DFT results

Compound  Space group  Case  Method  Remark  Result  measured
Ba2Au5Ag5  Pmmm  -  HISS  -  DOS near E_F (about ±0.4 eV) 0.330 states/eV per atom  -
TiIrRhAl  Imm2  -  HSE06  -  DOS near E_F (about ±0.4 eV) 0.210 states/eV per atom  -
WMo7  R-3m  -  HSE06  -  DOS near E_F (about ±0.4 eV) 0.454 states/eV per atom  -
NbIr  Pmma  Zn atom occupying an Ir lattice site (site 1 of 2), 1 of 12 replaced  r²SCAN  doubtful: the average over energy may be far from the value at the Fermi level itself, and can even change the other way  DOS near E_F (about ±0.4 eV) 0.789 states/eV per atom  -
AuCu3-type YPd3  -  neutral vacancy on the Pd sublattice, periodic cell with 32 atoms  r²SCAN  -  DOS near E_F (about ±0.4 eV) 0.450 states/eV per atom  -
NaCl-type PuSb  -  -  HSE06  -  DOS near E_F (about ±0.4 eV) 1.450 states/eV per atom; spin polarisation near the Fermi level 84.87 %; highest spin magnetic moment among all atomic sites 5.102 Bohr magnetons  ordered moment = 0.75 μB (for Pu, at a low temperature, by neutron diffraction, on a single crystal)
Pb2CGe  R3m  N substituting for C, 14.3% N  GGA-PBEsol  -  DOS near E_F (about ±0.4 eV) 0.326 states/eV per atom  -
Fe5PtPd4  P4/mmm  -  r²SCAN  -  DOS near E_F (about ±0.4 eV) 0.638 states/eV per atom; spin polarisation near the Fermi level -61.20 %; highest spin magnetic moment among all atomic sites 3.279 Bohr magnetons  -
MnFe3Co3Pt  P4mm  Cu atom occupying a Mn lattice site, 1 of 4 replaced  GGA-PBEsol  not the ground state  DOS near E_F (about ±0.4 eV) 1.253 states/eV per atom; spin polarisation near the Fermi level -10.90 %; total spin moment m_s of the cell 58.41 Bohr magnetons; highest spin magnetic moment among all atomic sites 2.913 Bohr magnetons  -
Ce3TiSb5  P6_3/mcm  -  GGA-PBEsol  -  DOS near E_F (about ±0.4 eV) 2.636 states/eV per atom; spin polarisation near the Fermi level 51.07 %; highest spin magnetic moment among all atomic sites 0.589 Bohr magnetons  ordered moment = 2.15 μB (for Ce, the greatest amplitude in two coexisting magnetic phases, at 1.5 K, by neutron diffraction, on a powder)
MgSc2Pd3  P-3m1  -  GGA-PBEsol  -  DOS near E_F (about ±0.4 eV) 0.577 states/eV per atom  -
Hf2TaSn2Se10  C2/m  neutral Se vacancy (next to 2 Hf and 1 Sn), 45-atom cell  HSE06+D3(BJ)  doubtful: the cells may differ in a second way, such as a distortion that only some of them made, so their differences needn't come from the stated change  DOS near E_F (about ±0.4 eV) 0.159 states/eV per atom  -
AuCu3Sn4  P-3m1  neutral vacancy on the Cu sublattice (site 3 of 4), periodic cell with 48 atoms  HSE06  -  DOS near E_F (about ±0.4 eV) 0.298 states/eV per atom  -
YGe2  Fddd  -  r²SCAN  -  DOS near E_F (about ±0.4 eV) 0.340 states/eV per atom  -
Nb2CN  P-6m2  neutral vacancy on the C sublattice (site 2 of 2), periodic cell with 48 atoms  HSE06  -  DOS near E_F (about ±0.4 eV) 0.343 states/eV per atom  -
Pd8Al2Sb  C2/m  -  HSE03  -  DOS near E_F (about ±0.4 eV) 0.326 states/eV per atom  -
CaYS2  P6_3/mmc  -  mBEEF  -  DOS near E_F (about ±0.4 eV) 0.341 states/eV per atom  -
CoPtGe2  P2_1/m  neutral vacancy on the Ge sublattice (6-fold site), periodic cell with 32 atoms  HSE06  -  DOS near E_F (about ±0.4 eV) 0.281 states/eV per atom  -
Co6Pd  P-3m1  Pt atom occupying a Co lattice site (site 2 of 6), 2.08% Pt doping  r²SCAN  -  DOS near E_F (about ±0.4 eV) 0.779 states/eV per atom; spin polarisation near the Fermi level -67.93 %; total spin moment m_s of the cell 87.51 Bohr magnetons; highest spin magnetic moment among all atomic sites 1.990 Bohr magnetons  -
NaPdTl2F6  I4/mmm  neutral F self-interstitial, periodic cell with 30 atoms  r2SCAN+SOC  -  DOS near E_F (about ±0.4 eV) 0.269 states/eV per atom  -
Nb2Ni  I4/mcm  Zr atom occupying a Nb lattice site, 1 of 16 replaced  HSE06  -  DOS near E_F (about ±0.4 eV) 0.790 states/eV per atom  -
TiZrCoSi2  F222  -  HSE06  -  DOS near E_F (about ±0.4 eV) 0.390 states/eV per atom; spin polarisation near the Fermi level 26.14 %; highest spin magnetic moment among all atomic sites 1.764 Bohr magnetons  -
SrAlSi2  P-3m1  -  r²SCAN  -  DOS near E_F (about ±0.4 eV) 0.178 states/eV per atom  -
Ti3Mn8Al  P3m1  Zr substituting for Ti (next to 3 Al, 12 Mn and 1 Ti), 1 in 9  HSE06  doubtful: the cells may differ in a second way, such as a distortion that only some of them made, so their differences needn't come from the stated change  DOS near E_F (about ±0.4 eV) 0.572 states/eV per atom  -